Calculated properties

Li2O (Fm-3m) by MS-PBEl -> volume 8.2 Å³ per atom; vs lab value: volume 8.18 Å³/atom (diffraction)
RuCr$_{4}$ (I4/m, #87) by MS-PBEl -> volume 11.7 Å³ per atom
alpha-N (Pa$\bar{3}$, #205), under an applied pressure of 2 GPa by DFT-LDA -> volume 14.6 Å³ per atom
Cu$_{2}$CoBaO$_{4}$ (P4/mmm, #123) by HSE06 hybrid DFT (remark: doubtful) -> volume 15.0 Å³ per atom
ZnPtHf$_{4}$ (Cmmm, #65) by BLYP -> volume 20.2 Å³ per atom
MgRb$_{4}$P$_{2}$ (R$\bar{3}$m, #166) by MACE-MPA-0 (machine-learned potential) -> volume 42.4 Å³ per atom
RbSiH$_{2}$ (C2, #5) by mBEEF -> volume 25.4 Å³ per atom
NaSbSe$_{2}$ (R$\bar{3}$m, #166) by MS0 -> volume 25.7 Å³ per atom